Simulation summary

TiSi (space group Cmmm), P = 5 GPa / WC / DOS within ~0.2 eV of EF 0.509 states/eV per atom
RbSb2 (space group Fd-3m) / PET-OMAD-S (machine-learned potential) / enthalpy of formation -0.31 eV per atom
Sr2TlAsI2 (space group P-6m2) / HSE06 / calculated lowest direct band-gap energy E_dir 1.091 eV
SiO2 (space group P6222), +1.5% [1-100] uniaxial strain / PET-OMat-S (machine-learned potential) / cell volume per atom 14.1 A^3/atom [expt.: unstrained SiO2 (P6222): volume 13.23 Å³/atom (diffraction)]